Calculated properties

C in Fd-3m, +1.2% biaxial strain in the (001) plane by LCBOP (force field) → V/N 5.8 Å³/atom; vs measured: unstrained C (Fd-3m): volume 5.67 Å³/atom (293 K, diffraction)
willemite-II silicon nitride, +1.5% uniaxial strain along [001] by PET-OMAD-S (machine-learned potential) → V/N 9.7 Å³/atom; vs measured: unstrained Si3N4 (P63/m): volume 10.39 Å³/atom (200 K, diffraction)
HfZrSn2S8 in C2/m, +0.5% uniaxial strain along [010] by MACE-MPA-0+D3(BJ) (machine-learned potential) → V/N 22.9 Å³/atom
As2 Ba1 Cu2 in I4/mmm, #139 by PBE → V/N 21.0 Å³/atom
ordered Ge₀.₅Si₀.₅O₂ in P2₁, #4, +1.6% uniaxial strain along [001] by PET-MAD-S 1.6 (machine-learned potential) → V/N 14.7 Å³/atom
Co1 Cr6 Cu1 in P-6m2, #187 by PBE → V/N 11.6 Å³/atom
Sn6GeSi9 in R3m, -1.5% uniaxial strain along [11-20] by PBE → V/N 25.9 Å³/atom
Sr2ZrTiO6 in P4/mmm, at 4 GPa by LDA → V/N 12.4 Å³/atom
PtNi5 in Pmmm, -3% uniaxial strain along [001] by PET-OMat-S (machine-learned potential) → V/N 11.6 Å³/atom
ordered Cd₀.₅Zn₀.₅Se in P3m1, #156 by PBE → V/N 26.5 Å³/atom
cubic perovskite NiAgF₃ in Pm-3m, #221 by MACE-MPA-0 (machine-learned potential) → V/N 12.9 Å³/atom
Co1 Ge1 Ni1 Si1 in P2₁, #4 by SevenNet-0 (machine-learned potential) → V/N 11.8 Å³/atom
Cd2 Hg1 S2 Se1 in Imm2, #44 by PET-MAD-S 1.6 (machine-learned potential) → V/N 26.7 Å³/atom
ordered Mg₀.₂₅Zn₀.₇₅O in P3m1, #156, -1% biaxial strain in the (0001) plane by PBEsol → V/N 11.7 Å³/atom
λ-Ta2O5 in Pbam, at 10 GPa by PBEsol → V/N 11.7 Å³/atom; vs measured: Ta2O5 (Pmmm) at ambient pressure: volume 12.73 Å³/atom (diffraction)
B4 Cr1 Mo2 Ti1 in Amm2, #38, -2% biaxial strain in the (100) plane by PBE → V/N 9.6 Å³/atom
Ga2CS in P3m1, +1.2% biaxial strain in the (10-10) plane by PBEsol (remark: doubtful) → V/N 16.6 Å³/atom
Au1 Cu4 Y1 in F-43m, #216, +3% biaxial strain in the (001) plane by PBE → V/N 15.6 Å³/atom
La1 O6 Sc1 Y2 in Cm, #8 by PBE → V/N 14.2 Å³/atom
Co2 Fe1 Mn1 Ni4 in Pmm2, #25, +3.6% uniaxial strain along [001] by MEAM (force field) → V/N 11.4 Å³/atom
Cu1 Mg1 O2 in P3m1, #156 by SevenNet-0 (machine-learned potential) → V/N 11.9 Å³/atom
SrAgAs in P63/mmc by PBE → V/N 25.5 Å³/atom; vs measured: volume 24.55 Å³/atom (diffraction)
ordered W₀.₂₅Mo₀.₇₅SSe in P3m1, #156, -2% biaxial strain in the (0001) plane by PBE+D3(BJ) → V/N 17.9 Å³/atom
Al2 As1 Ga1 P2 in Imm2, #44 by PBE → V/N 21.7 Å³/atom